{"compound": "MoW3", "space_group": "Fm-3m", "system": "+1% (001) biaxial strain", "method": "optB88-vdW", "average volume per atom [Å3/atom]": 16.2}
{"compound": "orthorhombic ZnGeN2", "space_group": "Pna21", "experimental value": "volume 11.40 Å³/atom (diffraction)", "method": "PBEsol", "average volume per atom [Å3/atom]": 11.3}
{"compound": "rutile-type WO2", "experimental value": "WO2 (δ, P21/c): density 10.82 g/cm³ (theoretical (X-ray) density)", "method": "PBEsol", "cell length a [Å]": 4.955, "c-axis length [Å]": 2.670, "density ρ [g/cc]": 10.94, "mean nearest-neighbour distance [Å]": 1.964}
{"compound": "HfTiO4", "space_group": "Pc", "system": "uniaxial [001] strain of -0.75%", "experimental value": "HfTiO4 (orthorhombic, Pbcn): optical gap 3.42 eV (film, annealed, indirect allowed transition, XPS Hf:Ti 0.38:0.62, optical absorption)", "method": "PBEsol", "computed bandgap energy [eV]": 3.15}
{"compound": "CoSn", "space_group": "Pm-3m", "method": "WC", "density of electronic states g(E) within roughly 0.2 eV on either side of the Fermi level [states/eV per atom]": 1.010, "mean Fermi speed [10⁵ m/s]": 2.375, "spin polarization ratio near the Fermi energy [%]": -61.73, "maximum atom-resolved spin moment [Bohr magnetons]": 0.611}
{"compound": "hexagonal close-packed Ni", "experimental value": "Ni (fcc, Fm-3m): saturation moment per atom 0.6 μB", "method": "rSCAN", "magnetic moment [μ_B/atom]": 0.73}
{"compound": "Cs2RbLaCl6", "space_group": "Fm-3m", "method": "PBE", "cell length a [Å]": 11.86, "density ρ [g/cc]": 2.797, "mean nearest-neighbour distance [Å]": 3.101}
{"compound": "ScAlO3", "space_group": "R3c", "experimental value": "ScAlO3 (perovskite, Pnma): density 4.28 g/cm³", "method": "PBE", "density ρ [g/cc]": 3.950, "mean nearest-neighbour distance [Å]": 1.931, "cell length a [Å]": 5.111, "c-axis length [Å]": 13.37, "mean distance d_avg of the 6 nearest atoms from the Al site [Å]": 1.949}
{"compound": "Ga2Al2NAs3", "space_group": "P-4m2", "method": "PBEsol", "heat of formation [eV atom⁻¹]": -0.41}
{"compound": "Pb", "space_group": "Fm-3m", "method": "PBE", "density of electronic states g(E) within roughly 0.2 eV on either side of the Fermi level [states/eV per atom]": 0.519, "mean Fermi speed [10⁵ m/s]": 13.56}
{"compound": "Fe6PtCu", "space_group": "P4/mmm", "system": "on the lattice of Fe6PtAu", "method": "r2SCAN", "magnetic moment [μ_B/atom]": 2.21}
{"compound": "InAl2Sb3", "space_group": "P3m1", "method": "rev-vdW-DF2", "computed bandgap energy [eV]": 0.51}
{"compound": "IrWO5", "space_group": "Amm2", "method": "PBEsol", "average volume per atom [Å3/atom]": 13.0}
{"compound": "Pb2ScTaS6", "space_group": "C2/m", "method": "PBE0", "computed bandgap energy [eV]": 2.03}
{"compound": "Hf3Zr3N4O6", "space_group": "Cm", "system": "uniaxial [010] strain of +1%", "method": "HSE06@PBE", "computed smallest direct gap [eV]": 4.457}
{"compound": "B1 ZnO", "experimental value": "ZnO (phase not stated): electron mass 0.27 m_e (4 K)", "method": "PBE+D3(BJ)", "electron effective mass m* [m_0]": 0.18}